PdNiGe2 (Pmn21) (+1.2% uniaxial strain along [010]) was studied in PBEsol, where its lattice constant a equals 3.495 Å, its lattice constant b equals 5.603 Å, its lattice constant c equals 5.961 Å, its density equals 8.831 g/cm³, its mean distance to the nearest neighbour equals 2.407 Å and its shortest distance from Ge to its first shell of neighbours equals 2.402 Å.
ZrGe2SiO8 (Cmmm, #65) ((001) plane strained biaxially by -0.8%) was studied in PBEsol, where its lattice constant a equals 6.168 Å, its lattice constant b equals 6.370 Å, its lattice constant c equals 5.943 Å, its density equals 5.583 g/cm³, its mean distance to the nearest neighbour equals 1.859 Å and its shortest distance from Ge to its first shell of neighbours equals 1.885 Å.
Sr3CoSi2O8 (C2/c, #15) was studied in PBE+U, where its lattice constant a equals 9.561 Å, its lattice constant b equals 5.524 Å, its lattice constant c equals 14.06 Å and its β of the conventional cell equals 91.00 °.
HfAlC2 (R-3m, #166) ((0001) plane strained biaxially by +1%) was studied in PBE, where its lattice constant a equals 3.263 Å, its lattice constant c equals 14.93 Å, its density equals 8.307 g/cm³, its mean distance to the nearest neighbour equals 2.245 Å, its shortest distance from Al to its first shell of neighbours equals 2.233 Å and its longest distance from Al to its first shell of neighbours equals 2.233 Å.
Within PBEsol, TiTaNbCo9 (P4mm, #99) is found to have a lattice constant a of 3.568 Å, a lattice constant c of 10.68 Å, a density of 10.41 g/cm³, a mean distance to the nearest neighbour of 2.507 Å, a shortest distance from Nb to its first shell of neighbours of 2.523 Å and a longest distance from Nb to its first shell of neighbours of 2.541 Å.
Within r2SCAN, GaAl2As2Sb (P3m1) is found to have a lattice constant a of 4.130 Å, a lattice constant c of 10.15 Å, a density of 4.379 g/cm³ and a mean distance to the nearest neighbour of 2.490 Å.
Within PBEsol, NbTi3O8 (P2/m) (-1% biaxial strain in the (010) plane) is found to have a lattice constant a of 4.611 Å, a lattice constant b of 2.977 Å, a lattice constant c of 9.229 Å, a density of 4.779 g/cm³, a mean distance to the nearest neighbour of 1.956 Å and a shortest distance from Ti to its first shell of neighbours of 1.930 Å.
ScIn3O6 (R3, #146) ((0001) plane strained biaxially by +0.8%) was studied in PBE, where its lattice constant a equals 5.553 Å, its lattice constant c equals 14.56 Å, its density equals 6.219 g/cm³, its mean distance to the nearest neighbour equals 2.131 Å, its shortest distance from Sc to its first shell of neighbours equals 2.094 Å and its longest distance from Sc to its first shell of neighbours equals 2.213 Å.
Ni3Cu3Sn2 (R-3m, #166) (under 8 GPa) was studied in PBE, where its lattice constant a equals 4.179 Å, its lattice constant c equals 20.70 Å, its density equals 9.613 g/cm³, its mean distance to the nearest neighbour equals 2.548 Å, its shortest distance from Sn to its first shell of neighbours equals 2.542 Å and its longest distance from Sn to its first shell of neighbours equals 2.996 Å.
BaNiOSe (Cmcm, #63) (+0.5% axial strain in the [100] direction) was studied in PBE, where its lattice constant a equals 4.125 Å, its lattice constant b equals 12.78 Å, its lattice constant c equals 6.237 Å, its density equals 5.877 g/cm³, its mean distance to the nearest neighbour equals 2.286 Å and its shortest distance from Se to its first shell of neighbours equals 2.356 Å.
Within PBE, La2Fe9Co3P7 (P-6) is found to have a lattice constant a of 9.083 Å and a lattice constant c of 3.672 Å.
Cu3Al (P4/mmm, #123) (-3% axial strain in the [001] direction) was studied in PBE, where its lattice constant a equals 3.728 Å, its lattice constant c equals 3.633 Å, its density equals 7.157 g/cm³, its mean distance to the nearest neighbour equals 2.603 Å, its shortest distance from Al to its first shell of neighbours equals 2.603 Å and its longest distance from Al to its first shell of neighbours equals 2.636 Å.
Sr2RuNbO6 (P4/mmm) was studied in PBE, where its lattice constant a equals 4.032 Å, its lattice constant c equals 7.976 Å, its density equals 5.958 g/cm³ and its mean distance to the nearest neighbour equals 2.137 Å.
Pb3CdSn2Te6 (Amm2) was studied in PBE, where its lattice constant a equals 6.451 Å, its lattice constant b equals 6.456 Å, its lattice constant c equals 19.27 Å, its density equals 7.189 g/cm³, its mean distance to the nearest neighbour equals 3.141 Å and its shortest distance from Te to its first shell of neighbours equals 3.027 Å.
Mn6AgZnN2 (P4/mmm, #123) was studied in PBEsol, where its lattice constant a equals 3.765 Å, its lattice constant c equals 7.701 Å, its density equals 8.076 g/cm³, its mean distance to the nearest neighbour equals 2.042 Å, its shortest distance from Mn to its first shell of neighbours equals 1.888 Å and its longest distance from Mn to its first shell of neighbours equals 1.948 Å.
Within PBE, MgHgZnTe3 (P3m1) is found to have a lattice constant a of 4.556 Å, a lattice constant c of 11.20 Å, a density of 5.551 g/cm³, a mean distance to the nearest neighbour of 2.765 Å, a shortest distance from Mg to its first shell of neighbours of 2.799 Å and a longest distance from Mg to its first shell of neighbours of 2.815 Å.
Within PBEsol, Zr3MoC4 (C2/m, #12) (+3% axial strain in the [001] direction) is found to have a lattice constant a of 10.68 Å, a lattice constant b of 3.216 Å, a lattice constant c of 5.763 Å, a density of 7.135 g/cm³, a mean distance to the nearest neighbour of 2.263 Å and a shortest distance from C to its first shell of neighbours of 2.230 Å.
trigonal Se (P3221) (+0.5% biaxial strain in the (0001) plane) was studied in r²SCAN+D3(BJ) (remark: doubtful), where its lattice constant a equals 4.338 Å. In the lab, unstrained Se (gray, P3121) shows a = 4.36, c = 4.95 Å (298 K).
Within PBEsol, Ba2CeZrO6 (P4/mmm, #123) is found to have a lattice constant a of 6.096 Å, a lattice constant c of 4.297 Å, a density of 6.260 g/cm³, a mean distance to the nearest neighbour of 2.295 Å, a shortest distance from Ba to its first shell of neighbours of 3.044 Å and a longest distance from Ba to its first shell of neighbours of 3.048 Å.
Within PBEsol, an ultrathin sheet of ordered Hf0.5Zr0.5Se2 (uniaxially strained by -3% along a shortest lattice vector) is found to have a lattice constant a of 3.621 Å, a lattice constant b of 6.477 Å, a mean distance to the nearest neighbour of 2.652 Å, a height between the outermost atoms of 3.195 Å, a shortest distance from Hf to its first shell of neighbours of 2.645 Å and a longest distance from Hf to its first shell of neighbours of 2.660 Å.
LaYAl2O6 (R32) (+1% uniaxial strain along [0001]) was studied in r2SCAN, where its lattice constant a equals 5.307 Å, its lattice constant c equals 13.03 Å, its density equals 5.921 g/cm³, its mean distance to the nearest neighbour equals 1.990 Å, its shortest distance from Al to its first shell of neighbours equals 1.892 Å and its longest distance from Al to its first shell of neighbours equals 1.914 Å.
NaO (P-62m) was studied in PBE, where its lattice constant a equals 6.279 Å, its lattice constant c equals 4.508 Å, its density equals 2.524 g/cm³ and its mean distance to the nearest neighbour equals 1.964 Å. Experimentally, it has a = 6.22, c = 4.47 Å (hexagonal) and a density of 2.6 g/cm³ (hexagonal).
EuPd2Si2 (I4/mmm, #139) was studied in PBEsol, where its lattice constant a equals 4.163 Å, its lattice constant c equals 9.950 Å, its density equals 8.108 g/cm³ and its mean distance to the nearest neighbour equals 2.569 Å. Experimentally, EuPd2Si2 (I4/mmm) has a = 4.24, c = 9.863 Å (300 K, powder X-ray diffraction).
Within PBEsol, Ru2RhPt (P2/m) (at 5 GPa) is found to have a lattice constant a of 4.627 Å, a lattice constant b of 2.674 Å, a lattice constant c of 4.645 Å, a density of 15.31 g/cm³, a mean distance to the nearest neighbour of 2.672 Å and a mean distance from the Pt site to its 12 nearest neighbours of 2.677 Å.